First-principles data

Compound & Symmetry & Case & Theory & Remark & Result & measured \\
\hline
AuP$_{3}$O$_{8}$ & C2/m, monoclinic & - & PBEsol & - & static refractive index n(0) averaged over directions 1.724; optical absorption threshold at 10 per micron 5.788 eV & - \\
Hf$_{2}$VS$_{6}$ & R$\bar{3}$, rhombohedral & -1.5% biaxial strain parallel to (0001) & HSE06+D3(BJ) & - & largest atomic spin magnetic moment 1.056 Bohr magnetons & - \\
Pd2Cu13 & P-1 & -1.5% biaxial strain in the (001) plane & HSE06 & - & density of electronic states g(E) within roughly 0.4 eV on either side of the Fermi level 0.246 states/eV per atom & - \\
HfVRuNi & P4mm & - & SevenNet-l3i5 (machine-learned potential) & - & E$_{form}$ -0.44 eV/atom & - \\
Cs$_{3}$AuGe$_{4}$ & Pmmn, orthorhombic & [010] axis strained uniaxially by -1% & r2SCAN & - & mean atomic volume 36.5 Å³ per atom & unstrained Cs3AuGe4 (Pmmn): volume 35.69 Å³/atom (diffraction) \\
Y$_{2}$AgCd & P4/mmm, tetragonal & +3.6% biaxial strain parallel to (001) & HSE06 & - & density of electronic states g(E) within roughly 0.2 eV on either side of the Fermi level 0.538 states/eV per atom; average Fermi velocity 6.272 10⁵ m/s & - \\
calcium peroxide & I4$_{1}$/amd, tetragonal & - & RPA@r²SCAN & - & relative energy vs. the I4/mmm polymorph 797.9 meV per atom & - \\
Mg2Zn3S4Te & R3m & - & r2SCAN & - & mean atomic volume 22.5 Å³ per atom & - \\
CdZnGeSe4 & I-4 & - & HSE06 & - & theoretical VBM–CBM gap 1.89 eV & - \\
Ba$_{6}$SSe$_{3}$Te$_{2}$ & C2/m, monoclinic & -2.4% biaxial strain parallel to (100) & WC & - & theoretical E$_{g}$^dir 1.945 eV & - \\
BaRu2SnO6 & P4/mmm & - & PBEsol & doubtful & mean atomic volume 12.2 Å³ per atom & - \\
Ti4CoAl3 & Cm & +1% biaxial strain in the (001) plane, other dimensions held & r2SCAN & - & theoretical VBM–CBM gap 0.00 eV & - \\
Ca3Hf2S7 & I4/mmm & - & PET-OMat-S (machine-learned potential) & - & lowest optical phonon frequency at Γ (imaginary shown as negative) -128.7 cm-1 & - \\
trifluorobromomethane & Cmc2$_{1}$, orthorhombic & - & rev-vdW-DF2 & - & theoretical E$_{g}$^dir 4.668 eV & - \\
HfGaS2 & R-3m & - & r²SCAN+rVV10 & - & density of electronic states g(E) within roughly 0.2 eV on either side of the Fermi level 0.414 states/eV per atom; average Fermi velocity 5.823 10⁵ m/s & - \\
BAl3P3As & P3m1 & - & HSE06 & - & Debye temperature derived from elastic moduli 537.0 K & - \\
AgIn$_{3}$As$_{2}$S$_{2}$ & P$\bar{4}$m2, tetragonal & - & r2SCAN & - & bulk modulus 58 GPa & - \\
C$_{6}$H$_{6}$IP & P2$_{1}$/m, monoclinic & [010] axis strained uniaxially by -2.4% & HSE06+D3 & - & unit-cell edge length a 7.109 Å; cell parameter along the b axis 6.862 Å; c 7.916 Å; density ρ 2.035 g/cc; mean NN distance 1.247 Å; minimum distance from P to its nearest neighbors 1.716 Å & - \\
NiMoF$_{6}$ & R$\bar{3}$, rhombohedral & uniaxially strained by +2.4% along [0001], zero transverse strain & PBEsol & - & net spin moment 0.00 μ_B/atom & - \\
Hf$_{4}$ZrS$_{6}$Se$_{4}$ & P3m1, trigonal & at p = 0.5 GPa & TPSSh & - & theoretical E$_{g}$^dir 1.889 eV & - \\
Nb$_{7}$Co$_{6}$ μ phase & - & [1$\bar{1}$00] axis strained uniaxially by +1% & PET-OMAD-S (machine-learned potential) & - & strain-induced change in total energy 0.905 meV per atom; uniaxial stress (tension positive) 2.146 GPa & - \\
Al$_{2}$SnSe & I$\bar{4}$2d, tetragonal & at p = 4 GPa & evGW0@r²SCAN & - & theoretical E$_{g}$^dir 1.934 eV & - \\
TaS2 & Pa-3 & - & MACE-MPA-0 (machine-learned potential) & doubtful: it includes the strain energy of another functional's geometry & E$_{form}$ -0.59 eV/atom & TaS2 (P63/mmc): formation enthalpy -354 kJ/mol (powder, Kubaschewski's thermochemical tables) \\
cubic perovskite thallium manganese fluoride & - & [001] axis strained uniaxially by +2% & mBJ & - & net spin moment 0.00 μ_B/atom & - \\